How well do first-principles methods describe brannerite CdV2O6?

Volume. Experiment gives 12.01 Å³/atom (diffraction). Calculations give 11.78 Å³/atom with DFT-PBEsol, 11.88 Å³/atom with r2SCANh, 11.7 Å³/atom with r2SCAN+rVV10, 12.46 Å³/atom with PET-OMat-S (machine-learned potential), 11.77 Å³/atom with r2SCAN+D4, 11.31 Å³/atom with DFT (LDA), 12.01 Å³/atom with optB88-vdW, 11.79 Å³/atom with AM05, 11.91 Å³/atom with r2SCAN+U, 11.88 Å³/atom with PET-MAD-S 1.6 (machine-learned potential) and 11.92 Å³/atom with DFT-r2SCAN.

Density. Experiment gives 4280 kg/m³, or 4.28 g/cm³. Calculations give 4.86 g/cm³ with r2SCAN+D4, 4.82 g/cm³ with r2SCANh, 4.8 g/cm³ with DFT-r2SCAN, 4.81 g/cm³ with r2SCAN+U, 4.855 g/cm³ with DFT-PBEsol and 4.89 g/cm³ with r2SCAN+rVV10.